Q: What does HSE06+D3 give for CClN (space group I4mm)?
A: The volume is 25 Å³ per atom.
When CClN (Pmmn) is measured, the volume is 21.63 Å³/atom (diffraction).

Task: estimate the SevenNet-0 (machine-learned potential) result for Na2ScTiSe4 (space group P2/m, #10).
Answer: volume 22 Å³ per atom